{"compound": "monoclinic Cu2HgGeSe3S", "space_group": "Cm", "method": "r2SCAN meta-GGA", "magnetic moment [μB/atom]": 0.00}
{"compound": "orthorhombic RbCaZrF7", "space_group": "Cmcm", "method": "an optimally tuned hybrid (PBE-based)", "tuned share of exact exchange at short range [%]": 44.1, "spread of the Wannier function that it's tuned on [Å²]": 0.58}
{"compound": "tetragonal MgHg3Se4", "space_group": "I-42m", "system": "carriers: holes, per-atom: 0.1", "method": "r2SCAN meta-GGA", "superconducting temperature with 0.1 holes per atom in r2SCAN [K]": 0.0, "superconducting temperature by anisotropic theory with 0.1 holes per atom in r2SCAN [K]": 0.0, "electron-phonon coupling λ with 0.1 holes per atom in r2SCAN": 0.31, "logarithmic mean energy of the phonons that couple with 0.1 holes per atom in r2SCAN [meV]": 5.3}
{"compound": "orthorhombic ZrSn2Se4", "space_group": "Pbam", "method": "r2SCAN+rVV10", "bulk modulus [GPa]": 21}
{"compound": "tetragonal La3SnO2", "space_group": "I4/mmm", "method": "r2SCAN meta-GGA", "width of the hyperbolic range of photon energy [eV]": 0.00, "chroma C*": 8, "lightness L*": 70.7, "redness a*": 0.00, "yellowness b*": -8, "least plasma energy over polarisations [eV]": 2.02}
{"compound": "orthorhombic HfTi3C4 (1 0 0)", "space_group": "Cmmm", "method": "r2SCAN meta-GGA", "surface energy [J/m2]": 1.78}
{"compound": "Ag2CuSbS4", "space_group": "I-42m", "system": "temperature: 300", "method": "Boltzmann equation in the hybrid HSE06", "mean lattice thermal conductivity at 300 K by the Boltzmann equation in HSE06 [W/(m K)]": 1.06, "lattice thermal conductivity in its worst direction at 300 K by the Boltzmann equation in HSE06 [W/(m K)]": 0.95, "ratio of the best direction's lattice thermal conductivity to the worst's at 300 K by the Boltzmann equation in HSE06": 1.18, "mean width of the phonons, as a share of their frequency, at 300 K by the Boltzmann equation in HSE06 [%]": 5.30, "share of the lattice thermal conductivity that is tunnelling between modes at 300 K by the Boltzmann equation in HSE06 [%]": 14.00}
{"compound": "tetragonal La4In2O", "space_group": "I4/mmm", "method": "r2SCAN meta-GGA", "magnetic moment [μB/atom]": 0.00}
{"compound": "rhombohedral Zr8O2N3", "space_group": "R-3m", "system": "temperature: 300", "method": "r2SCAN meta-GGA", "share of the heat-carrying phonons' scattering that is by four-phonon collisions at 300 K by the Boltzmann equation in r2SCAN [%]": 5.0, "free path beyond which half of the heat is carried at 300 K by the Boltzmann equation in r2SCAN [nm]": 67.6}
{"compound": "tetragonal CuMg2InSe4", "space_group": "I-42m", "system": "temperature: 300", "method": "Boltzmann equation in r2SCAN", "mean lattice thermal conductivity at 300 K by the Boltzmann equation in r2SCAN [W/(m K)]": 6.67, "lattice thermal conductivity in r2SCAN at 300 K in the worst direction [W/(m K)]": 5.84, "ratio of the lattice thermal conductivity in r2SCAN at 300 K in the best direction to that in the worst": 1.21, "mean width of the phonons, as a share of their frequency, in r2SCAN at 300 K [%]": 1.5, "share of the lattice thermal conductivity that is tunnelling between modes at 300 K by the Boltzmann equation in r2SCAN [%]": 2.00}
{"compound": "orthorhombic Tl3VO4", "space_group": "Imm2", "method": "r2SCAN meta-GGA", "volume [Å³/atom]": 19.7}
{"compound": "orthorhombic NbV2C", "space_group": "Cmmm", "method": "r2SCAN meta-GGA", "spin polarisation of the current, negative for the minority spin [%]": 0.00, "lowest plasma frequency of any direction [eV]": 3.79, "highest plasma frequency of any direction [eV]": 4.19, "resistivity times mean free path [10⁻¹⁶ Ω m²]": 12.3, "resistivity times mean free path, along the best axis [10⁻¹⁶ Ω m²]": 10.9, "resistivity times mean free path, along the worst axis [10⁻¹⁶ Ω m²]": 13.3}
{"compound": "orthorhombic FeCo6Ga5", "space_group": "Cmmm", "method": "r2SCAN meta-GGA", "density [g/cm³]": 9.01, "energy above competing phases [meV/atom]": 20, "cohesive energy [eV/atom]": 4.12, "states at Fermi level [per eV per atom]": 0.31}
{"compound": "rhombohedral Pr5Bi4Te", "space_group": "R-3m", "method": "r2SCAN, for the best-conducting or the mean polarisation", "remark": "above a zero of ε1 at 0.71 eV that is too damped to count", "energy of the lowest plasmon for the best-conducting or the mean polarisation [eV]": 12.72}
{"compound": "trigonal Ba2CaO3", "space_group": "P-3m1", "method": "TASK", "calculated excess of the least direct gap over the band gap in TASK [eV]": 0.13}
{"compound": "HfTaN", "space_group": "P4/nmm", "system": "(210) surface", "method": "DFT (PBEsol)", "surface energy [J/m2]": 2.48}
{"compound": "hexagonal Rh6Sn3B2Bi2 (10-10)", "space_group": "P-62m", "method": "r2SCAN meta-GGA", "surface energy [J/m2]": 0.87}
{"compound": "orthorhombic ScMoO4", "space_group": "Pbcn", "method": "Boltzmann equation in r2SCAN+U", "share of the lattice thermal conductivity that is tunnelling between modes at 300 K by the Boltzmann equation in r2SCAN+U [%]": 9.62, "mean width of the phonons, as a share of their frequency, at 300 K by the Boltzmann equation in r2SCAN+U [%]": 2.22}
{"compound": "Na8Si7O18", "space_group": "R-3c", "method": "r2SCAN meta-GGA", "electronic permittivity": 2.53, "lowest optical vibration [cm⁻¹]": 65, "highest vibration at Γ, with the longitudinal shift [cm⁻¹]": 1176, "polar coupling factor 1/ε∞ − 1/ε0": 0.2605}
{"compound": "Sr4Ti3O10", "space_group": "I4/mmm", "method": "r2SCAN meta-GGA", "electronic permittivity": 5.09, "lowest optical vibration at Γ [cm⁻¹]": 56, "highest vibration at Γ, with the longitudinal shift [cm⁻¹]": 751, "measured": "electronic permittivity 4.7 (powder, infrared reflectivity fit)"}
{"compound": "orthorhombic Sr2Mn2O5", "space_group": "Pbam", "method": "r2SCAN, with HSE06's ε∞", "highest vibration at Γ, with the longitudinal shift [cm⁻¹]": 778, "static birefringence": 0.203}
{"compound": "orthorhombic La2CuO4", "method": "r2SCAN+U", "bulk modulus [GPa]": 134, "measured": "bulk modulus 112.5 GPa (orthorhombic, single crystal, 297 K, from single-crystal elastic constants, resonant ultrasound)"}
{"compound": "BiSbTe2S", "space_group": "R3m", "method": "r2SCAN+rVV10", "shear modulus [GPa]": 19, "Young's modulus [GPa]": 48}
{"compound": "ScAsTe", "space_group": "Pnma", "method": "r2SCAN meta-GGA", "density [g/cm³]": 6.09, "energy above competing phases [meV/atom]": 53, "cohesive energy [eV/atom]": 4.16}